ZnSiPAs, (11-20) film, thickness ≈ 8 Å, indices referred to the ordered cell, Sb substituted for the outermost As by GGA-PBEsol (remark: doubtful: so small a gap may close between the k-points) => calculated band gap 0.1 eV
orthorhombic germanium selenide, sheet, 2L by rev-vdW-DF2 => calculated smallest direct gap 0.998 eV; vs lab value: GeSe (Pnma): smallest direct gap = 1.52 eV (nanostructure, 4 layers, diffuse reflectance)
Na2SeO3 (P321), neutral Na vacancy (site 2 of 3), 36-atom cell by vdW-DF-C09 => net spin moment of the cell 0.994 μB, largest spin moment on one atom 0.113 μB
Hg4GaVO8 (F222), neutral Hg vacancy (site 1 of 2), 28-atom cell, from the pure elements by GGA-PBEsol => formation energy 3.1 eV
Bi₄Sb₂Te₉, sheet by r2SCAN meta-GGA (remark: doubtful: it includes the strain energy of another functional's geometry) => formation energy -0.2 eV per atom
MoNbS₂Se₂ (P-6m2, #187), point defect Cl_{Se}, 1-in-8 replacement by PET-OMat-S (machine-learned potential) (remark: doubtful: it includes the strain energy of another functional's geometry) => substitution energy -1.2 eV
VTaC₂ (R-3m, #166), point defect Va_{V}[0], supercell of 28 atoms by r2SCAN meta-GGA => mean outward shift of the defect site's first shell of neighbours 0.056 Å, largest shift of a host atom 0.103 Å
HfSSe (P3m1, #156), point defect P_{Se}, 1-in-9 replacement by SevenNet-0+D3(BJ) (machine-learned potential) => substitution energy 1.5 eV
Li2Pd7Pt5Cd2 (I-42m) by PET-OMat-S (machine-learned potential) => formation energy -0.3 eV per atom
Sc₂Ge₂Se₅ (P-3m1, #164), sheet, 1 monolayer by HSE06 hybrid DFT => ionization energy 6.1 eV
CsCNS (Pnma), (100) surface, 12.3 Å film by GGA-PBEsol (remark: doubtful: it includes the strain energy of another functional's geometry) => surface energy 0.1 J/m²
CsCl-type ruthenium monosilicide (Pm-3m, #221), (110) facet, 10.2 Å thick layer by DFT-LDA => surface energy 2.0 J/m²
zinc-blende ZnSe (F-43m, #216), (110) facet, 10.0 Å thick layer by GGA-PBE => calculated band gap 1.9 eV; vs lab value: bulk ZnSe (F-43m): band gap = 2.71 eV (298 K)
zinc sulfide (P3m1, #156), point defect Se_{S}, 1-in-18 replacement by GGA-PBE => lattice constant a 3.857 Å, lattice constant c 6.326 Å, mean distance from the doped site to its 4 nearest neighbours 2.452 Å, change in volume per atom 0.869 %
MnHgSeTe (P3m1, #156), (11-20) facet, 6.6 Å thick layer by DFT-LDA (remark: not the ground state; doubtful: it includes the strain energy of another functional's geometry) => surface energy 0.4 J/m²
Sn₅Ge (P1, #1), point defect Sb_{Sn} (site 8 of 10), 1-in-20 replacement by GGA-PBEsol (remark: doubtful) => substitution energy 0.3 eV